Computed values

Q: What does r²SCAN give for the calcium tantalum nitride Ca5TaN5 (space group #57)?
A: The bulk modulus is 94 GPa.

Q: What does r²SCAN give for the La-Rh-Ga compound LaRhGa4 (space group #63)?
A: The energy of formation is -0.69 eV per atom.

Task: estimate the r²SCAN result for the Fe-Rh-Ga compound Fe3Rh12Ga (space group #123).
Answer: mean Bader basin volume (Fe) 9.8 Å³, mean Bader basin volume (Rh) 14.7 Å³ and mean Bader basin volume (Ga) 10.8 Å³

Task: estimate the r2SCAN+rVV10 result for NaInAs (space group C2/m).
Answer: electron density of states mass 0.34 m_e, effective density of conduction states at 300 K 4.9e+18 per cm³, distance to the next conduction band 0.48 eV, hole mass 0.50 m_e, hole density of states mass 1.3 m_e and effective density of valence states at 300 K 3.6e+19 per cm³

Q: What does r2SCAN+rVV10 give for La6As2P3S (space group #12)?
A: The field gradient Vzz (As) is 0.60 ×10²¹ V/m², the field gradient's asymmetry (As) is 0.05, the quadrupole coupling size (As) is 4.52 MHz, the highest NQR line (As) is 2.26 MHz, the field gradient Vzz (S) is -0.60 ×10²¹ V/m² and the field gradient's asymmetry (S) is 0.70.

Q: What does HSE give for the silver cadmium plutonium oxide Ag3Cd2PuO6 (space group #12)?
A: The computed band gap is 2.05 eV.

Q: What does r2SCAN+rVV10 give for the palladium telluride PdTe (space group #166) (remark: metallic, and in good metals electrons carry most of the heat)?
A: The bulk over shear modulus is 3.71, the longitudinal sound speed is 3.14 km/s, the transverse sound speed is 1.40 km/s, the mean sound speed is 1.58 km/s, the Debye temperature is 166 K and the minimum lattice thermal conductivity is 0.41 W/(m K).
Measurements on PdTe (NiAs-type hexagonal, P63/mmc) find a Debye temperature of 213 K (single crystal, calorimetric, low-temperature specific heat).

Q: What does r2SCAN+U shifted to the HSE06 gap give for Fe4Ta2O9 (space group Cc)?
A: The onset of direct absorption at 1 per μm is 3.17 eV, the computed onset above band gap is 0.12 eV, the onset of direct absorption at 10 per μm is 4.55 eV, the direct absorption at 589 nm is 0.00 per μm and the efficiency of an ideal solar cell 0.5 μm thick by direct absorption is 2.9 %.